Rb2Cu2Si8O19 (P21/m): calculated and measured properties

### Volume
| source | value | notes |
|---|---|---|
| r²SCAN | 15.27 Å³/atom | calculated |
| r2SCAN+U | 15.29 Å³/atom | calculated |
| measured | 15.23 Å³/atom | diffraction |